DFT results

Within revPBE0, trigonal InAl5PSb5 (P3m1) is found to have a theoretical band-gap energy of 1.13 eV.
Within rev-vdW-DF2, MnN2Se2 (P-3m1) (+1.5% biaxial strain in the (0001) plane) is found to have a theoretical band-gap energy of 0.00 eV.
cubic Ta7Co (Im-3m) (constrained to the V7Co lattice) was studied in HSE, where its theoretical band-gap energy equals 0.00 eV.
Within r²SCAN, tetragonal PbSnSeTe (P4mm) (ε_[001] = -1.5%, uniaxial) is found to have a theoretical band-gap energy of 0.00 eV.
monoclinic CoNi5 (C2/m) (+1% (001) biaxial strain) was studied in optB88-vdW, where its theoretical band-gap energy equals 0.00 eV.
tetragonal Sc2GaAlN4 (I-4) (under uniaxial strain of +3% in the [110] direction, other dimensions fixed) was studied in HSE, where its theoretical band-gap energy equals 3.95 eV.
orthorhombic AgSbO (Pnma) was studied in LAK, where its theoretical band-gap energy equals 0.00 eV.
trigonal Rh4NiCu5 (P3m1) was studied in LDA, where its theoretical band-gap energy equals 0.00 eV.
In the lab, SrZnO2 (Pnma) shows a band gap of 3.95 eV (nanostructure, optical absorption edge). Within vdW-DF2, rhombohedral SrZnO2 (R-3m) (+2% (10-10) biaxial strain) is found to have a theoretical band-gap energy of 1.92 eV.
CrAs2 (Pnn2) (at 2.5 GPa) was studied in N12, where its theoretical band-gap energy equals 0.00 eV.
Within HSE, orthorhombic Au2CuAlTe4 (Aem2) (at p = 1 GPa) is found to have a theoretical band-gap energy of 0.00 eV.
Within HSE, monoclinic Ca4Ni4Al (C2/m) (-0.75% (010) biaxial strain) is found to have a theoretical band-gap energy of 0.00 eV.
rhombohedral GaSCl (R3m) (constrained to the AlSCl lattice) was studied in TASK, where its theoretical band-gap energy equals 4.23 eV.
Within HSE, cubic KAlHfTiO6 (F-43m) is found to have a theoretical band-gap energy of 0.00 eV.
Within revPBE0, trigonal Pb3Mg3SSe5 (P3m1) is found to have a theoretical band-gap energy of 1.60 eV.
Within PBEsol+DMFT, tetragonal NbRh2Co (P4/mmm) is found to have a theoretical band-gap energy of 0.00 eV.
monoclinic GaBiS2 (C2/c) was studied in r²SCAN, where its theoretical band-gap energy equals 0.00 eV.
Pb3Zn3Se4Te2 (P3m1) was studied in HSE, where its theoretical band-gap energy equals 0.83 eV.
Within HSE, triclinic NiTa2F12 (P-1) is found to have a theoretical band-gap energy of 6.33 eV.
Measurements on As2SeTe2 (amorphous) find an optical gap of 0.83 eV (298 K, photon energy where absorption coefficient is about 8 cm-1, optical transmission). Within LDA, As2SeTe2 (R-3m) is found to have a theoretical band-gap energy of 0.17 eV.
Within r²SCAN, orthorhombic CaLaAgSSe2 (Cmcm) is found to have a theoretical band-gap energy of 1.85 eV.
monoclinic Zr2NiS4 (Cm) was studied in GGA-PBEsol, where its theoretical band-gap energy equals 0.00 eV.
Within HSE, Cs4Ca4AsPSb2 (C2) is found to have a theoretical band-gap energy of 2.23 eV.
Within B3PW91, rhombohedral SiNH6F (R3m) (at p = 1 GPa) is found to have a theoretical band-gap energy of 7.03 eV.